Calculated properties

Crystal & Space group & System & Functional & Remark & Result & observed \\
\hline
Be₃AgCu₅Ti & P4mm, tetragonal & - & DFT-r2SCAN & - & V/N 12 Å3/atom & - \\
LiZnGeTaN₄ & I4̄, tetragonal & - & HSE06, on the structure from r2SCAN & - & HSE06 electronic dielectric constant 5.41 & - \\
Zn₂Pt₂Ca₂SrP₄ & P3̄m1, trigonal & - & DFT-r2SCAN & - & calculated band gap 0.0 eV & - \\
LiGaTi2O6 & C2/m & - & DFT-PBEsol & - & electronic contribution to the dielectric constant 5.05; lowest Γ-point optical vibrational wavenumber -131 cm-1; highest Γ-point phonon frequency including LO–TO splitting 775 cm-1 & - \\
Zn₃Mg₂O₈H₈Br₆ & P1̄, triclinic & - & r2SCAN+rVV10 with independent particles and HSE06's gap, at long wavelengths & - & IPA birefringence Δn(0) in the static limit 1.363; static refractive index in the independent-particle approximation 2.22 & - \\
TiO₂ & Pbcn, orthorhombic & - & DFT-HSE06 & - & calculated band gap 3.9 eV & TiO2 (TiO2(B)): band gap = 3.0 eV (n-type) \\
Pd₄NiO₅ & P4₂/m, tetragonal & - & r2SCAN+U & - & Debye sound velocity 2.57 km s⁻¹; maximum sound velocity over all directions 6.95 km s⁻¹; speed of the slowest acoustic mode in its slowest direction 1.59 km s⁻¹; polycrystalline acoustic impedance 42.2 MRayl; κ_min (Cahill, 300 K) 0.94 W/(m K) & - \\
NbMgB₄ & Pmmm, orthorhombic & (001) facet & DFT-r2SCAN & - & WF 3.7 eV & - \\
RhGa₂ScO₆ & P3̄m1, trigonal & - & DFT-r2SCAN & - & G 98 GPa; elastic modulus 256 GPa & - \\
Ta₂Ba₃Si₂N₈ & Pca2₁, orthorhombic & - & DFT-r2SCAN & - & theoretical density 6.04 g/cm³; E_hull (compound itself excluded from the hull) -4 meV/atom; cohesive energy per atom 5.99 eV atom⁻¹ & - \\
ordered Zr₀.₇₅Ti₀.₂₅NbO₃N & P1, triclinic & - & DFT-HSE06 & without LO-TO splitting & highest-frequency Γ mode without LO–TO splitting 840 cm-1 & - \\
ordered CsSb₀.₅As₀.₅ & P2₁2₁2₁, orthorhombic & - & r2SCAN+rVV10 & - & theoretical density 4.60 g/cm³; E_hull (compound itself excluded from the hull) 26 meV/atom; cohesive energy per atom 2.45 eV atom⁻¹ & - \\
Ru4GaGe3 & R3 & - & r2SCAN+rVV10 & - & theoretical density 10.23 g/cm³; E_hull (compound itself excluded from the hull) 8 meV/atom; cohesive energy per atom 5.55 eV atom⁻¹; DOS(E_F) 0.37 per eV per atom & - \\
Re₂Mo₂N & R3̄m, rhombohedral & - & vdW-DF-cx & - & V/N 13 Å3/atom & - \\
Pb₂Sc₂Ca₄CO & P4/mmm, tetragonal & (001) facet & DFT-r2SCAN & - & surface formation energy 0.8 J m⁻² & - \\
Zn₃P₂O₈ & R3̄m, rhombohedral & - & DFT-PBEsol & - & bulk modulus 158 GPa & - \\
GaIn₂LiF₆ & Fm3̄m, cubic & - & DFT-r2SCAN & - & heat of formation -2.5 eV atom⁻¹ & - \\
ordered Ga₀.₅Al₁.₅Se₃ & P1, triclinic & - & DFT-r2SCAN & - & V/N 25 Å3/atom & - \\
NiSb₂O₆ & P4₂/mnm, tetragonal & - & r2SCAN+U & - & bulk modulus 202 GPa & - \\
ordered Sc₃Ru₄In₀.₈Ga₀.₂ & I4/m, tetragonal & (130) facet & DFT-r2SCAN & - & surface formation energy 2.0 J m⁻² & - \\
Ir₆RuTi & Fm3̄m, cubic & - & DFT-r2SCAN & - & width of the energy window where the principal components of Re ε differ in sign 0.00 eV; C* (CIE L*C*h) 3; L* 87; a* value -2; b* value 2; lowest principal plasma energy 7.47 eV & - \\
Ga₃ZnON₃ & R3m, rhombohedral & - & DFT-HSE06 & - & calculated band gap 2.5 eV & - \\
GeTe & P6₃mc, hexagonal & - & r2SCAN+rVV10 & - & V/N 28 Å3/atom & GeTe (Fm-3m): volume = 26.81 Å³/atom (diffraction) \\
ZnBa₂N₂ & I4/mmm, tetragonal & temperature: 300 & DFT-r2SCAN & - & phonon thermal conductivity along the c axis at room temperature from r2SCAN Boltzmann transport calculations 3.22 W/(m K) & - \\
Cu2NiV2O7 & R-3c & temperature: 300 & Boltzmann equation in PET-OMat, on a structure that the potential relaxed and DFT didn't & - & κ_C/(κ_P + κ_C) at room temperature (phonon BTE, ML potential) 14.03 %; proportion of heat-carrying phonon scattering due to 4-phonon interactions at room temperature (Peierls-Boltzmann equation, machine-learning force field) 15.1 %; phonon mean free path at 50% cumulative lattice thermal conductivity at room temperature (BTE, machine-learning potential) 23.4 nm; a-axis lattice thermal conductivity at room temperature (BTE, machine-learned potential) 2.35 W/(m K); lattice contribution to the thermal conductivity along b at room temperature (Boltzmann transport, ML interatomic potential) 2.35 W/(m K); c-axis κ_lat at room temperature from Boltzmann transport with a machine-learned force field 2.35 W/(m K) & - \\
FeGeS & Pmn21 & - & DFT-r2SCAN & - & magnetic moment 0.0 Bohr magnetons per atom & - \\
Ta₄Ti₄C₅N₃ & R3̄m, rhombohedral & - & DFT-r2SCAN & - & G 213 GPa; elastic modulus 520 GPa & - \\
BF₆P & P2₁2₁2₁, orthorhombic & - & DFT-HSE06 & - & calculated band gap 7.6 eV & - \\
Cs5Ta2Nb3O10F10 & Pc & - & DFT-r2SCAN & - & theoretical density 5.42 g/cm³; E_hull (compound itself excluded from the hull) 15 meV/atom; cohesive energy per atom 5.69 eV atom⁻¹ & - \\
KVCl6 & I-4 & (110) surface & r2SCAN+rVV10 & may be polar & surface formation energy 0.2 J m⁻² & - \\
SiS2F12 & R-3 & - & the Bethe-Salpeter equation for an X-ray absorption spectrum (on r2SCAN's bands) & - & BSE absorption cross-section at the first S K-edge peak 1.53 Mb & - \\
Hf₃C & Immm, orthorhombic & - & rev-vdW-DF2 & - & heat of formation -0.4 eV atom⁻¹ & - \\